Compound; Symmetry; System; Method; Remark; Result; experiment
MgZn3O4; P-4m2; on the lattice of CdZn3O4; DFT-r2SCAN; -; calculated band gap 1.52 eV; Mg0.25Zn0.75O (alloy, wurtzite, P63mc): band gap = 3.8 eV (film, 300 K, optical absorption)
TiLuSbO6; P312, no. 149; -; SevenNet-0 (machine-learned potential); -; "elastic constant C44 75.75 GPa; Poisson's ratio (Hill average) 0.298; longitudinal speed of sound in a polycrystal 6.054 km/s; transverse speed of sound in a polycrystal 3.245 km/s; elastic Debye temperature 466.7 K"; -
In2GeS; R-3m; on the lattice of In2SiS; r2SCAN-L; -; calculated band gap 0.00 eV; -
AlCu2Sr2; Immm, no. 71; -; DFT-r2SCAN; -; formation energy -0.15 eV per atom; -
CdTi4C2P; P-6m2, no. 187; -; DFT-HSE06; without LO-TO splitting; highest zone-center phonon 618 cm⁻¹; -
ordered Hf0.5Zr0.5TaSi; I4mm, no. 107; -; DFT-HSE06; -; calculated band gap 0.00 eV; -
VZrHf2N4; Pmmm, no. 47; fixed Hf2ZrTiN4 cell; DFT-PBEsol; -; magnetic moment 0.15 μB per atom; -
BaCaZnS3; Cmcm; -; DFT-r2SCAN; -; "lattice constant a 4.081 Å; lattice constant b 13.66 Å; lattice constant c 10.60 Å; density 3.809 g/cm³; mean distance to the nearest neighbour 2.562 Å; mean distance from Zn to its 4 nearest neighbours 2.380 Å"; -
Ti4MoWAl6; C2/m; -; r2SCAN+D3(BJ); -; formation energy -0.37 eV per atom; -
ordered Na0.5Li0.5SrCl3; R3, no. 146; -; DFT-PBEsol; -; bulk modulus 21 GPa; -
ZnAu2Y3; P4/mmm, no. 123; -; DFT-HSE06; -; density of states within about 0.2 eV of the Fermi level 0.444 states/eV per atom; -
CdKI2Br; P4/mmm, no. 123; -; LDA (VWN); -; density of states within about 0.2 eV of the Fermi level 0.183 states/eV per atom; -